Calculated properties

Compound	Space group	Case	Functional	Remark	Result	expt.
tetragonal TaRu	-	ε_biax = -0.5% in the (100) plane	r2SCAN	-	density of states within about 0.2 eV of the Fermi level 0.926 states/eV per atom; mean Fermi velocity 5.077 10⁵ m/s; energy relative to the unstrained cell 1.070 meV/atom; mean in-plane stress, positive in tension -2.029 GPa	-
ordered BaSn₁.₅Ge₀.₅	Imm2	-	PBEsol	-	density 5.962 g/cm³; mean distance to the nearest neighbour 3.053 Å; lattice constant a 4.803 Å; lattice constant b 9.560 Å; lattice constant c 8.534 Å; mean distance from the Sn site to its 3 nearest neighbours 2.839 Å	-
NbNiGe	P4/nmm	-	r2SCAN	-	density 8.719 g/cm³; mean distance to the nearest neighbour 2.465 Å; lattice constant a 3.622 Å; lattice constant c 6.512 Å; mean distance from the Nb site to its 13 nearest neighbours 2.912 Å	-
wolframite indium orthotantalate	-	uniaxial strain ε = -2% along [100]	PBEsol	doubtful	hole mass (harmonic mean over directions) 2.072 m_e	-
Sr₂In₆Si	P3̄m1	-	r2SCAN+SOC	-	calculated band gap 0.00 eV	-
Al₄P₃Bi	I4̄2m	-	PBEsol+D3(BJ)	-	formation energy -0.29 eV per atom	-
CaCo2AsP	I4mm	-	MACE-MPA-0 (machine-learned potential)	doubtful: it relaxed to a cell whose proportions differ from the given one's by over 8%	volume 16.0 Å³ per atom	-
Y4P3Bi	Pm-3m	at 0.5 GPa	SOGGA	-	reflectance at 589 nm 37.88 %; refractive index at 589 nm 3.092; extinction coefficient at 589 nm 1.780; refractive index at 193 nm 1.691; extinction coefficient at 193 nm 2.133	-
Ti₅VAg₈	Cmmm	ε_biax = -2.4% in the (001) plane	PBEsol	not the ground state	calculated band gap 0.00 eV	-
CaSrPBr	R3m	-	PBEsol	-	shear modulus (Hill average) 21.08 GPa; Young's modulus (Hill average) 52.71 GPa; elastic constant C11 71.40 GPa; elastic constant C12 21.98 GPa; elastic constant C13 20.56 GPa	-
Ag7Cu	Fm-3m	-	GFN1-xTB (tight binding)	without LO-TO splitting	highest zone-center phonon 177 cm⁻¹	-
Ir₄Co₄Si₃Ge	Pm	-	PET-OMat-S (machine-learned potential)	-	shear modulus (Hill average) 90.27 GPa; Young's modulus (Hill average) 239.5 GPa; Poisson's ratio (Hill average) 0.327; longitudinal speed of sound in a polycrystal 5.244 km/s; transverse speed of sound in a polycrystal 2.660 km/s; elastic Debye temperature 381.5 K	-
Sr₅B₃O₉F	Cm	-	PBEsol	-	volume 14.6 Å³ per atom	Sr5B3O9F (Pnma): volume 13.86 Å³/atom (diffraction)
Sn2Ge	Fm-3m	-	HSE06	-	density of states within about 0.2 eV of the Fermi level 0.351 states/eV per atom; mean Fermi velocity 10.72 10⁵ m/s	-
ordered FeAl₁.₅Ga₀.₅	Fd3̄m	using the Fe₂Al₃Si cell parameters	HISS	-	calculated band gap 0.00 eV	-
BaAgPb₆	P4/mmm	-	r2SCAN	-	calculated band gap 0.00 eV	-
MnFe₃In₄	P4/mmm	-	MACE-MPA-0 (machine-learned potential)	-	lowest optical phonon at the zone centre (negative if imaginary) 55.41 cm⁻¹	-
Sn₃Hf₃C₄Ge₂	P3m1	at a pressure of 1 GPa	PBEsol	-	density of states within about 0.4 eV of the Fermi level 0.324 states/eV per atom	-
Ti4RuCo4Ni	P4/mmm	+1.5% biaxial strain in the (001) plane	PBEsol	-	density of states within about 0.2 eV of the Fermi level 0.955 states/eV per atom; energy relative to the unstrained cell 6.262 meV/atom; mean in-plane stress, positive in tension 5.905 GPa	-
Pt₂Ni₉Ge	P4/mmm	-	PBEsol+DMFT	-	largest lasting moment of a d shell in the paramagnet 0.357 μB; largest instantaneous moment of a d shell 1.061 μB; mass enhancement of the quasiparticles 1.895	-
Sb₂InSn	P4/mmm	ε_biax = -1% in the (001) plane	r2SCAN+D3(BJ)	-	volume 27.5 Å³ per atom	-
PbSn₅Te₆	C2/m	-	r2SCAN	-	lattice constant a 7.838 Å; lattice constant b 13.58 Å; lattice constant c 7.844 Å; density 6.606 g/cm³; mean distance to the nearest neighbour 3.178 Å; β of the conventional cell 109.4 °	-
Co2CuIn2	I4/mmm	-	PBEsol	-	volume 14.6 Å³ per atom	-
Mn₃B₄	Immm	-	LDA	-	density of states within about 0.2 eV of the Fermi level 0.693 states/eV per atom; spin polarisation near the Fermi level 14.45 %; largest spin moment on one atom 1.432 μB	ordered moment 2.92 μB (orthorhombic, for Mn, 4.2 K, Mn I site)